Computed values

Crystal; Symmetry; Case; Theory; Remark; Result; measured
trigonal HgZnSe2; P3m1; -; Stillinger-Weber (force field); -; minimum optical phonon frequency ω_min at the Γ point (imaginary modes negative) 56.40 1/cm; -
trigonal Y2InN3; P-3m1; in the Sc2InN3 lattice; HSEsol; -; theoretical smallest direct gap 2.633 eV; -
TaWReP3; Cm; -; r²SCAN; -; "volumetric mass density 12.13 g/cc; avg. NN distance rNN 2.444 angstrom; cell length a 8.552 angstrom; lattice constant b 3.248 angstrom; c 6.492 angstrom; cell angle beta (conventional cell) 102.1 degrees"; -
zincblende zinc sulphide; -; -; GGA-PBE; -; bulk modulus B0 70 GPa; bulk modulus = 77.1 GPa
trigonal PbGeCO; P3m1; in the PbSnCO lattice; rev-vdW-DF2; -; theoretical electronic band gap 0.2 eV; -
MnFe4; I4/mmm; +2% biaxial strain in the (001) plane, other dimensions held; GGA-PBE; doubtful; "DOS within ~0.2 eV of EF 1.005 states/eV per atom; DOS spin polarization near EF 5.43 %; maximum local spin moment 2.443 Bohr magnetons; strain energy per atom 10.24 meV atom⁻¹; mean in-plane stress σ∥ (positive = tensile) 6.470 GPa"; -
hexagonal TaMoN2; P-6m2; under an applied pressure of 2 GPa; CHGNet 0.3.0 (machine-learned potential); -; cell volume per atom 11 Å³ per atom; -
tetragonal Sr3Ru2SnO9; P4/mmm; under biaxial strain of -2% in the (110) plane; GGA-PBE; doubtful; DOS within ~0.4 eV of EF 0.308 states/eV per atom; -
Pt2Ga; P-62m; -; GGA-PBE; doubtful: it includes the strain energy of another functional's geometry; ΔEf -0.5 eV/atom; -
GaSe (gallium selenide); -; sheet, uniaxially strained by +1.5% along a shortest lattice vector, transverse dimensions unchanged; GLLB-SC; -; electron effective mass m* 0.17 m₀; -
Mn6PbGaC2; P4/mmm; -; revPBE; -; "DOS within ~0.2 eV of EF 0.755 states/eV per atom; DOS spin polarization near EF -39.44 %; maximum local spin moment 2.406 Bohr magnetons"; -
hexagonal SnZnS2; P-6m2; -; HSE06; -; theoretical smallest direct gap 2.079 eV; -
Ba2TiTaO6; P4/mmm; -2% biaxial strain in the (110) plane; GGA-PBE; -; cell volume per atom 13 Å³ per atom; -
NbW2MoSe8; Pmm2; -3.6% uniaxial strain along [001]; PBE+D3(BJ); -; "largest W–ligand distance in the first coordination shell 2.544 angstrom; mean transverse normal strain 0.704 %"; -
Mg3Pb5S7Se; R3m; +1.6% biaxial strain in the (0001) plane; r²SCAN; -; strain along the (0001) plane normal -1.319 %; -
HfO2; P42/nmc; +2% biaxial strain in the (001) plane; GGA-PBEsol; -; cell volume per atom 11 Å³ per atom; unstrained HfO2 (P21/c): volume = 11.53 Å³/atom (diffraction)
monoclinic zinc tungstate; -; under +1.5% shear between [100] and [010]; HSE06@PBE; -; theoretical smallest direct gap 4.681 eV; -
ZrSnS4; -; sheet; rev-vdW-DF2; -; minimum optical phonon frequency ω_min at the Γ point (imaginary modes negative) 14.14 1/cm; -
monoclinic Pd3PtGe2Si2; Pm; -0.5% [100] uniaxial strain; GGA-PBEsol; -; "DOS within ~0.2 eV of EF 0.258 states/eV per atom; strain energy per atom 0.116 meV atom⁻¹; stress along the uniaxial loading direction (positive for tension) -0.564 GPa"; -
Ga2Al5BN8; P3m1; on the lattice of In2Al5BN8; GGA-PBE; -; theoretical electronic band gap 2.2 eV; -
rhombohedral SiGe; R3m; in the SiSn lattice; GGA-PBE; -; "avg. NN distance rNN 2.600 angstrom; average of the 4 shortest interatomic distances from the Ge site 2.648 angstrom"; -
hexagonal Co6PtNi; P-6m2; +1.6% strain along the [0001] axis, no transverse cell relaxation; GGA-PBEsol; -; magnetic moment per atom 1.4 μB/atom; -
TlInS2-III; P63/mmc; -; GGA-PBEsol; -; cell volume per atom 23 Å³ per atom; volume = 23.63 Å³/atom (diffraction)
GeSe2 (germanium diselenide); -; sheet; GGA-PBEsol; doubtful: the smearing may have much effect on the result; average in-plane Young's modulus of the sheet 28.50 N/m; -
MgGa3; Pm-3m; -; MACE-MPA-0 (machine-learned potential); -; "polycrystalline shear modulus in the Voigt-Reuss-Hill approximation 10.75 GPa; E_VRH 29.93 GPa; elastic tensor component C11 60.50 GPa; elastic tensor component C12 39.60 GPa; elastic tensor component C44 10.95 GPa; isotropic Poisson ratio (VRH) 0.393"; -
PbHgF3; R3c; -; GGA-PBEsol; -; ΔEf -1.6 eV/atom; -
BaAlPO3F2; P-62c; on the lattice of BaAlBO3F2; GGA-PBEsol; -; "avg. NN distance rNN 1.856 angstrom; average of the 3 shortest interatomic distances from the P site 1.674 angstrom"; -
1T-tantalum disulfide; -; -0.5% [1-100] uniaxial strain; LDA; -; minimum optical phonon frequency ω_min at the Γ point (imaginary modes negative) 231.8 1/cm; -
trigonal W2S3Te; P3m1; -0.5% [1-100] uniaxial strain; rev-vdW-DF2; -; "hole eff. mass (directional harmonic avg.) 0.896 m₀; strain energy per atom 0.349 meV atom⁻¹; stress along the uniaxial loading direction (positive for tension) -1.040 GPa"; -
tetragonal Ti2HF; P-4m2; -; r²SCAN; -; "DOS within ~0.2 eV of EF 0.477 states/eV per atom; Fermi velocity averaged over the Fermi surface 2.211 10⁵ m/s"; -
rhombohedral Ga5P3As2; R3m; -; GGA-PBE; -; minimum optical phonon frequency ω_min at the Γ point (imaginary modes negative) 48.98 1/cm; -
α-quartz silica; P3_221; under biaxial strain of +2% in the (0001) plane; GGA-PBEsol; -; "strain energy per atom 1.623 meV atom⁻¹; mean in-plane stress σ∥ (positive = tensile) 1.381 GPa"; -